{"formula": "CaYIr", "sg": "F-43m", "case": "(110) facet, 16.6 Å film", "xc": "N12-SX", "electron affinity (EA) [eV]": 2.75}
{"formula": "HfSeHBr", "case": "neutral Se vacancy in a sheet, 36-atom cell", "xc": "HISS", "remark": "doubtful", "electron affinity (EA) [eV]": 3.90}
{"formula": "Cd3Zn2S2Te3", "sg": "R3m", "case": "(11-20) facet, 8.5 Å film", "xc": "PBEsol", "electron affinity (EA) [eV]": 3.91}
{"formula": "cotunnite hafnium oxide", "case": "(010) facet, 6.6 Å film", "xc": "r2SCAN", "electron affinity (EA) [eV]": 2.90, "measured": "HfO2 (phase not stated): electron affinity 2.5 eV"}
{"formula": "BaAgP", "sg": "P6_3/mmc", "case": "(11-20) facet, 11.1 Å film", "xc": "MGGAC", "electron affinity (EA) [eV]": 2.79}
{"formula": "ordered Mg0.5Cd0.5S", "sg": "Pna2_1", "case": "(100) facet, 10.6 Å film", "xc": "LDA", "electron affinity (EA) [eV]": 4.29}
{"formula": "scheelite-type calcium molybdate", "sg": "I4_1/a", "case": "(101) facet, 4.7 Å film", "xc": "HSE06", "electron affinity (EA) [eV]": 2.19}
{"formula": "InP", "case": "(100) film, about 14 Å thick, with Sb for the outermost P", "xc": "vdW-DF3-opt2", "electron affinity (EA) [eV]": 4.18}
{"formula": "RbLiWO4", "sg": "I-4", "case": "(100) facet, 8.6 Å film", "xc": "r2SCAN+D3(BJ)", "electron affinity (EA) [eV]": 2.32}
{"formula": "SrRuOsO6", "sg": "P312", "case": "(11-20) surface, 7.9 Å film", "xc": "HSE06", "remark": "doubtful", "electron affinity (EA) [eV]": 4.73}
{"formula": "AgCd2AlS4", "sg": "I-42m", "case": "(100) surface, 11.5 Å film", "xc": "r2SCAN", "electron affinity (EA) [eV]": 4.89}
{"formula": "Cs2BaCd2O4", "sg": "C2/m", "case": "(010) surface, 5.9 Å film", "xc": "LDA", "electron affinity (EA) [eV]": 1.87}
{"formula": "rubidium pentafluoroantimonate", "sg": "Cmcm", "case": "(001) facet, 16.9 Å film", "xc": "PBEsol", "electron affinity (EA) [eV]": 1.68}
{"formula": "CaZnAs", "sg": "C2/m", "case": "(010) facet, 12.6 Å film", "xc": "PBEsol", "electron affinity (EA) [eV]": 2.98}
{"formula": "gamma-indium monoselenide", "case": "atomically thin sheet, 3 layers", "xc": "r2SCAN+D3(BJ)", "electron affinity (EA) [eV]": 4.50, "measured": "InSe (layered, R3m): electron affinity 4.45 eV (few layers)"}
{"formula": "Ta2S3", "case": "(110) thin film, about 11 Å thick, with Nb for the outermost Ta", "xc": "PBEsol", "electron affinity (EA) [eV]": 3.02}
{"formula": "KCuTe", "sg": "P-6m2", "case": "(11-20) surface, 11.0 Å film", "xc": "HLE16", "electron affinity (EA) [eV]": 2.60}
{"formula": "SrFeO6I", "sg": "P312", "case": "(11-20) surface, 10.4 Å film", "xc": "PBEsol", "remark": "not the ground state", "electron affinity (EA) [eV]": 5.59}
{"formula": "Tl2ZrBr6", "sg": "R-3", "case": "atomically thin sheet, 3 layers", "xc": "rVV10", "electron affinity (EA) [eV]": 4.23}
{"formula": "MgZn4S3Te2", "sg": "R3m", "case": "(11-20) facet, 6.0 Å film", "xc": "HSE06", "electron affinity (EA) [eV]": 3.12}
{"formula": "GaAlP2", "sg": "P2/m", "case": "(001) surface, 19.4 Å film", "xc": "PBEsol", "electron affinity (EA) [eV]": 4.18}
{"formula": "bismuth trifluoride", "sg": "Cmcm", "case": "(110) facet, 13.7 Å film", "xc": "PBEsol", "electron affinity (EA) [eV]": 2.79}
{"formula": "Al5PAsSb3", "sg": "Imm2", "case": "(010) facet, 6.3 Å film", "xc": "HSE12", "electron affinity (EA) [eV]": 4.80}
{"formula": "YSeO3F", "sg": "P2_1/m", "case": "(010) facet, 3.5 Å film", "xc": "r2SCAN+D3(BJ)-ATM", "electron affinity (EA) [eV]": 2.32}
{"formula": "MoO2Cl2", "case": "sheet", "xc": "PBEsol", "electron affinity (EA) [eV]": 5.88}
{"formula": "CuGeAsSe", "sg": "R3m", "case": "(11-20) facet, 3.9 Å film", "xc": "PBEsol", "electron affinity (EA) [eV]": 4.30}
{"formula": "B1 sodium chloride", "case": "(001) facet, 14.0 Å film", "xc": "HSE06@PBE", "electron affinity (EA) [eV]": 1.32, "measured": "NaCl (Fm-3m): electron affinity 0.5 eV"}
{"formula": "AcLaS4", "case": "(010) film, about 8 Å thick (on the ordered crystal's own axes), with Y for the outermost Ac", "xc": "PBEsol", "electron affinity (EA) [eV]": 3.45}
{"formula": "Cd4HgS3Se2", "sg": "Imm2", "case": "(010) facet, 10.5 Å film", "xc": "TM", "electron affinity (EA) [eV]": 4.55}
{"formula": "Al4PAs2Sb", "sg": "I-42m", "case": "(100) facet, 5.7 Å film", "xc": "PBEsol", "electron affinity (EA) [eV]": 4.92}
{"formula": "delafossite copper aluminum oxide", "sg": "R-3m", "case": "(11-20) facet, 8.5 Å film", "xc": "HSE06", "electron affinity (EA) [eV]": 2.33}
{"formula": "BaBF5", "sg": "Pmn2_1", "case": "(100) facet, 9.9 Å film", "xc": "r2SCAN", "electron affinity (EA) [eV]": 0.78}